Calculations on Li3Sc(BO3)2 (#1) with HSE06 hybrid DFT yield a volume of 9 Å³/atom. In the lab, Li3Sc(BO3)2 (P21/c) shows a volume of 9.69 Å³/atom (293 K, diffraction). Calculations on Pd2SbTe (#187) with r2SCAN meta-GGA yield a volume of 21 Å³/atom. Calculations on RhPdBe2 (#225) with r2SCAN meta-GGA yield a volume of 11 Å³/atom. With r2SCAN meta-GGA, we obtain for rhenium(VI) oxide (#182) a volume of 11 Å³/atom. In the lab, ReO3 (Pm-3m) shows a volume of 13.02 Å³/atom (diffraction).